Simulation summary

Calculations on a 2D slab of Ge2Bi2S5 with DFT (PBEsol) yield a CBM depth below vacuum of 5.14 eV.
With HSE06 hybrid DFT, we obtain for MgAg2GeS4 in Fmm2 a theoretical band-gap energy of 1.98 eV.
Calculations on fcc Ti (biaxially strained by +1.5% in the (110) plane) with DFT (PBE) yield an electronic DOS in a window of about ±0.2 eV centered on the Fermi energy of 1.756 states/eV per atom, a mean carrier speed at the Fermi energy of 3.297 10⁵ m/s, a strain-induced change in total energy of 3.028 meV/atom and a direction-averaged in-plane stress σ_ip (positive for tension) of 2.652 GPa.
With DFT (PBE), we obtain for Sn2Rb2O3 in R-3m a cell volume per atom of 24.6 Å³ per atom. Experiment gives it a volume of 23.07 Å³/atom (diffraction).
With r2SCAN meta-GGA, we obtain for SnAl2BaO6 in R32 a cell volume per atom of 11.0 Å³ per atom.
Calculations on Mn2LaLiF8 in I422 with PBE+U yield a unit-cell edge length a of 5.428 Å and a length of lattice vector c of 10.94 Å.
With MACE-MPA-0 (machine-learned potential), we obtain for CsCdBr3 in Pm-3m (on the lattice of CsPbBr3) a B_0 of 10 GPa.
Calculations on Ge6TeS2Se3 in Cm with DFT (PBEsol) (remark: doubtful: it relaxed to a cell whose proportions differ from the given one's by over 8%) yield a cell volume per atom of 23.9 Å³ per atom.
With DFT (PBE), we obtain for SiGe in P3m1 (uniaxially strained by -1% along [1-100]) a min. optical phonon freq. at Γ (imag. as negative) of 61.24 cm-1.
Calculations on In2B2N3P in Cm with PET-MAD-S 1.6 (machine-learned potential) yield a heat of formation of -0.06 eV atom⁻¹.
With DFT (PBEsol), we obtain for B2AlAsSb2 in P3m1 a density of 5.188 g/cm³, a nearest-neighbor distance averaged over all atoms of 2.232 Å, a unit-cell edge length a of 3.787 Å, a length of lattice vector c of 9.460 Å and an average B-site bond length (4 nearest neighbors) of 2.274 Å.
With rev-vdW-DF2, we obtain for Sn2Si3C5 in R3m (on the lattice of Ge2Si3C5) a nearest-neighbor distance averaged over all atoms of 1.831 Å and an average distance from the Sn site to the atoms in its nearest-neighbour shell of 2.075 Å.